First-principles data

crystal  space group  system  theory  remark  result  measured
C2TaTiVW  Pm, #6  ε_[100] = +1.5%, uniaxial  DFT-r2SCAN  -  density of states within about 0.4 eV of the Fermi energy 0.409 states/eV per atom; strain energy Es 3.292 meV per atom; stress along the uniaxial loading direction (positive for tension) 5.743 GPa  -
Hg2SSe  R-3m, #166  -  PET-MAD-S 1.6 (machine-learned potential)  -  lowest ω_opt(Γ) (< 0 if imaginary) -122.4 cm⁻¹  -
AlGa2InSb4  R3m, #160  -  MACE-MPA-0 (machine-learned potential)  -  Hill shear modulus 22.87 GPa; Young's modulus E in the Hill approximation 59.06 GPa; second-order elastic constant C11 83.07 GPa; second-order elastic constant C12 31.05 GPa; second-order elastic constant C13 26.18 GPa; second-order elastic constant C33 91.20 GPa  -
RuO2  P42/mnm  +2.4% biaxial strain in the (001) plane  DFT-PBEsol  -  lattice parameter along the a axis 4.576 Å; cell parameter along the c axis 3.034 Å; ρ 6.956 g cm⁻³; avg. NN distance rNN 1.963 Å; shortest center-to-vertex distance in the O coordination polyhedron 1.963 Å; longest O–neighbour distance in the first coordination sphere 1.980 Å  unstrained RuO2 (rutile, P42/mnm): density = 6.97 g/cm³; unstrained RuO2 (tetragonal, P42/mnm): a = 4.491, c = 3.106 Å (298 K)
Hf3Zr2  R-3m, #166  -  DFT-PBEsol  -  mean atomic volume 21.5 Å³ per atom  -
MoSi2-type AlCr2  -  -  SevenNet-l3i5 (machine-learned potential)  -  mean atomic volume 12.6 Å³ per atom  -
Ge  Ia-3  at 1 GPa  DFT-PBEsol  -  lattice parameter along the a axis 6.915 Å; ρ 5.835 g cm⁻³; avg. NN distance rNN 2.452 Å; shortest center-to-vertex distance in the Ge coordination polyhedron 2.452 Å; longest Ge–neighbour distance in the first coordination sphere 2.485 Å; relative volume variation -1.462 %  Ge (BC8, Ia-3): a = 6.932 Å (298 K, metastable, recovered from high pressure, powder X-ray diffraction); Ge (δ, cubic, Ia-3): density = 5846 kg/m³ (metastable, decompressed from high pressure)
rock-salt strontium telluride  Fm-3m, #225  -  PET-OMat-S (machine-learned potential)  -  mean atomic volume 38.0 Å³ per atom  -
TaCrAlC  P63mc  -  MACE-MPA-0 (machine-learned potential)  -  Hill shear modulus 116.5 GPa; Young's modulus E in the Hill approximation 291.3 GPa; second-order elastic constant C11 338.6 GPa; second-order elastic constant C12 120.4 GPa; second-order elastic constant C13 119.7 GPa; second-order elastic constant C33 351.0 GPa  -
sodium tetrasulfide  P63/mmc, #194  -  PBE+D3(BJ)  -  ρ 2.589 g cm⁻³; avg. NN distance rNN 2.639 Å; lattice parameter along the a axis 3.362 Å; cell parameter along the c axis 11.41 Å; minimum nearest-neighbour distance for Na 2.802 Å  NaS2 (I-42d): density = 2.08 g/cm³
GaAlSb2  R3m  +1.5% biaxial strain in the (0001) plane  PBE+D3  -  strain energy Es 4.545 meV per atom; average in-plane stress (tensile positive) 1.598 GPa  -
Mo4Se5Te3  Pm, #6  -  SevenNet-0+D3(BJ) (machine-learned potential)  -  Hill shear modulus 16.66 GPa; Young's modulus E in the Hill approximation 45.17 GPa; polycrystalline Poisson's ratio ν (Hill average) 0.356  -
Al6Se5S  -  sheet, +2% biaxial strain in its plane  LAK  -  electron affinity (EA) 3.57 eV  -
CdNiSn8  C222, #21  -  DFT (LDA)  -  density of states within about 0.2 eV of the Fermi energy 0.478 states/eV per atom  -
HfO6Sr2Zr  P4/mmm, #123  -  DFT-PBE  -  Hill shear modulus 92.97 GPa; Young's modulus E in the Hill approximation 232.7 GPa; second-order elastic constant C11 321.8 GPa; second-order elastic constant C12 72.94 GPa; second-order elastic constant C13 72.97 GPa  -
rutile nickel(II) fluoride  P42/mnm, #136  (001)-plane biaxial strain: -1.6%  DFT-PBEsol  -  highest spin moment of any atom 1.612 μ_B; strain energy Es 3.670 meV per atom; average in-plane stress (tensile positive) -2.883 GPa  unstrained NiF2 (rutile with small orthorhombic distortion below TN, P42/mnm): ordered moment = 1.96 μB (single crystal, for Ni, 10 K, high-energy nonresonant magnetic x-ray diffraction)
CaCl2  R-3m  -  DFT-r2SCAN  -  electron effective mass m* 0.89 m0  -
3R-tantalum(IV) sulfide  R3m, #160  P = 0.5 GPa  DFT (LDA)  -  density of states within about 0.2 eV of the Fermi energy 0.757 states/eV per atom; mean magnitude of the group velocity on the Fermi surface 2.843 10⁵ m/s  -
Al2In2KNa3  P-4m2, #115  -  MACE-MPA-0 (machine-learned potential)  -  mean atomic volume 25.3 Å³ per atom  -
monoclinic HfO2  P21/c  -  optB88-vdW  -  harmonic average of the effective mass of holes over crystal directions 2.214 m0  -
SrSc2PbO6  P4/mmm  -  MACE-MPA-0 (machine-learned potential)  without LO-TO splitting  highest phonon wavenumber at q = 0 (without LO–TO splitting) 606 cm⁻¹  -
Al2AsN  P4/mmm, #123  -  PET-MAD-S 1.6 (machine-learned potential)  -  lowest ω_opt(Γ) (< 0 if imaginary) -344.2 cm⁻¹  -
C3NTi4  Pm-3m, #221  lattice parameters set to Zr4C3N values  DFT-r2SCAN  -  calculated energy band gap 0.00 eV  -
Al10NbW  R-3, #148  -  PET-OMAD-S (machine-learned potential)  without LO-TO splitting  highest phonon wavenumber at q = 0 (without LO–TO splitting) 386 cm⁻¹  -
Ni5Zn4Sn  P4/mmm  -  DFT-PBEsol  -  density of states within about 0.2 eV of the Fermi energy 0.534 states/eV per atom  -
CuFe2Ni2Pt3  Pmmm, #47  -  rVV10  not the ground state; doubtful: it includes the strain energy of another functional's geometry  formation energy per atom -0.07 eV/atom  -
AlBN3Sc  P3m1, #156  -  PET-OMat-S (machine-learned potential)  -  lowest ω_opt(Γ) (< 0 if imaginary) -45.95 cm⁻¹  -
Bi2Sb  C2/m, #12  -  MACE-MPA-0 (machine-learned potential)  -  formation energy per atom 0.01 eV/atom  -
tetragonal AuCl3Cs perovskite  I4/mmm, #139  ε_[001] = +2.4%, uniaxial  DFT-PBE  -  strain energy Es 1.191 meV per atom; stress along the uniaxial loading direction (positive for tension) 0.468 GPa  -
AgLiO  P4/mmm, #123  P = 2.5 GPa  PET-OMAD-S (machine-learned potential)  without LO-TO splitting  highest phonon wavenumber at q = 0 (without LO–TO splitting) 595 cm⁻¹  -
FeNi  R-3m, #166  -  DFT-PBEsol  doubtful: it includes the strain energy of another functional's geometry  relative energy E_rel (reference: P4mm structure) 45.81 meV per atom  -
rutile titania  P42/mnm, #136  -  r²SCAN+D3(BJ)  without LO-TO splitting  highest phonon wavenumber at q = 0 (without LO–TO splitting) 821 cm⁻¹  highest zone-centre phonon = 826 cm⁻¹ (rutile, single crystal, B2g mode)